Calculated properties

Crystal  Space group  System  Theory  Remark  Calculated E_g [eV]  measured
rhombohedral ScLuO3  R32, #155  -  DFT-PBEsol  -  4.24  -
trigonal ordered In0.75Ga0.25Se0.75S0.25  P3m1, #156  -  hybrid DFT (HSE06)  -  1.24  -
cubic ordered CsIn0.5Al0.5Cl3  Fm-3m, #225  constrained to the Cs2InAlBr6 lattice  WC  -  3.23  -
AgAuS  Cmcm  +1.5% biaxial strain in the (001) plane, other dimensions held  PBE0@PBE  -  1.99  -
Zn2GaAl3O8  R-3m  -  hybrid DFT (HSE06)  -  5.48  -
hexagonal WMo2VSe8  P-6m2, #187  -  DFT-PBE  -  0.00  -
As2Sb2SeTe5  Pm  +1% biaxial strain in the (001) plane, other dimensions held  HSE06@PBE  doubtful: the k-points may have missed a band edge, or a crossing of bands  0.36  -
orthorhombic ordered Ga0.2In0.8P  Imm2, #44  0.5 GPa  PBE0@PBE  -  2.17  Ga0.2In0.8P (alloy, F-43m) at ambient pressure: band gap 1.54 eV (single crystal, 300 K, direct, absorption)
Mo3S5Te  -  atomically thin sheet, strained +1% along both in-plane axes  HSE06@PBE  -  2.08  -
WPtSe4  P2/m  -  rev-vdW-DF2  -  0.00  -
rhombohedral ordered In0.5Ga1.5O3  R3, #146  constrained to the InAl3O6 lattice  DFT-PBE  -  2.81  In0.5Ga1.5O3 (alloy, monoclinic beta-Ga2O3 type (dominant), C2/m): band gap 4.55 eV (film)
tetragonal SiGa  I-4m2, #119  -  AM05  -  0.00  -